Compound  Symmetry  Functional  Remark  Result  measured
B1 Eu1 Li1 S3  Pnma  r²SCAN  -  distance to the convex hull 13 meV per atom; cohesive energy per atom 4.57 eV/atom; density ρ 3.81 g/cc  -
Ba1 Ga2 Se6 Si1  P1  r2SCAN+rVV10  -  avg. Bader vol. (Ba) 29.4 Å3; avg. Bader vol. (Ga) 14.2 Å3; avg. Bader vol. (Si) 8.2 Å3; avg. Bader vol. (Se) 32.6 Å3  -
CaLa4Ir2  Ima2  r²SCAN  -  bare plasma frequency ωpl 1.67 eV; rms band velocity at the Fermi level 2.03 ×10⁵ m/s; ρ·λ 38.9 ×10⁻¹⁶ Ω m²; lowest Drude plasma frequency 1.62 eV; ħω_p (max) 1.74 eV; best-axis ρλ 36.9 ×10⁻¹⁶ Ω m²  -
TaMoTe4  Pmn21  r2SCAN+rVV10  -  position of the reflectivity dip 570 nm; minimum reflectance of the dip 36 %  -
O2 Ru1  Pbcn  r²SCAN  -  bulk modulus B0 251 GPa  O2 Ru1 (P42/mnm): bulk modulus 270 GPa (single crystal, high-pressure single-crystal X-ray diffraction)
(AsCl3)3(Cl2)  Cm  r2SCAN+rVV10 shifted to the HSE06 gap  -  refractive index n for 589 nm light polarised at 16° to the c axis 1.69; n(589 nm) at 35° from the a axis 1.84; real part of the refractive index for E ∥ b at 589 nm 1.88  -
YCm4N5  I4/m  r²SCAN  -  ΔHf -1.6 eV/atom  -
Cl6 Np2 Rb1  P-1  r2SCAN+rVV10  -  me* (DOS) 20 m_e; effective conduction band density of states (300 K) 2.2e+21 cm⁻³; CB1–CB2 separation within the CBM spin channel 0.03 eV; mh* 13 m_e; density-of-states mass md* for holes 9.1 m_e; effective DOS Nv (T = 300 K) 6.9e+20 cm⁻³  -
Eu2 O7 Ta2  Cmcm  r²SCAN  -  ⟨ε2^inter⟩ (800–2500 nm) 4.6  -
As1 S1 Si1  P-1  r2SCAN+rVV10  -  conduction-band effective mass 0.64 m_e  -
CuRuF7  Imma  r²SCAN  -  hole eff. mass (b direction) 2.9 m_e; hole eff. mass (a direction) 7.1 m_e; m*h,∥c 7.6 m_e  -
O6 Pr1 Se2 Tl1  C2/c  r²SCAN  4f levels left out  distance to the convex hull 10 meV per atom; density ρ 5.72 g/cc; formation energy with SOC -1.642 eV/atom  -